First-principles data

| Formula | Symmetry | System | expt. | Functional | Remark | Result |
|---|---|---|---|---|---|---|
| (11-20) hexagonal tungstic oxide surface | P6/mmm | 5.0 Å thick | WO3 (P21/c): work function 6.8 eV (photoemission spectroscopy) | PBE | - | E_vac − EF 5.8 eV |
| CuPt-ordered InAlP2 | R3m | (11-20) surface, 8.1 Å film | - | optB88-vdW | doubtful: it includes the strain energy of another functional's geometry | surface energy γ 0.8 J/m² |
| PtTe | R-3m | - | band gap 0 eV (a metal, no gap) | rev-vdW-DF2 | - | calculated bandgap energy 0.0 eV |
| ordered Hf0.5Ti0.5O2 | P-42_1m | - | - | PBE | - | calculated direct band gap 2.395 eV |